Calculations on neutral V_N (site 2 of 4) in ScAl5N6 (scandium aluminum nitride) in R3 (24-atom cell) with r2SCAN meta-GGA yield a net spin moment of the cell of 0.999 μB and a largest spin moment on one atom of 0.297 μB.
Calculations on Sb substituting for Sn in CaB2SnO6 in R-3 (1 in 4) with DFT (PBE) yield a net spin moment of the cell of 1 μB and a largest spin moment on one atom of 0.259 μB.
Calculations on NiGa2S4 (nickel gallium sulfide) in P-3m1 with r2SCAN meta-GGA (remark: not the ground state) yield a theoretical band gap of 1.08 eV. As measured, NiGa2S4 (P-3m1) has an optical gap of 1.5 eV (trigonal layered, single crystal, reflectance with Kramers-Kronig analysis).
With r2SCAN meta-GGA, we obtain for a (11-20) slab of CdZnO2 (cadmium zinc oxide) in P3m1 (6.8 Å film) (remark: doubtful: it includes the strain energy of another functional's geometry) a surface energy of 0.85 J/m2.
With SCAN, we obtain for a (010) slab of Ta2O5 (tantalum oxide) in Cmmm (13.1 Å film) an ionization energy of 5.91 eV.
Calculations on PbSnCl4 (lead tin chloride) in Pmn2_1 with PET-OMat-S (machine-learned potential) yield a volume of 28.8 Å³/atom.
With DFT (PBEsol), we obtain for neutral Li_Ta in LiNbO3-type TaLiO3 (40-atom cell, from the pure elements) a formation energy of 13.74 eV.
Calculations on chalcopyrite InLiTe2 with HSE06 hybrid DFT yield a theoretical widest gap near the Fermi level of 2.216 eV and a theoretical gap between filled and empty levels of 2.216 eV. As measured, it has a band gap of 1.46 eV (chalcopyrite).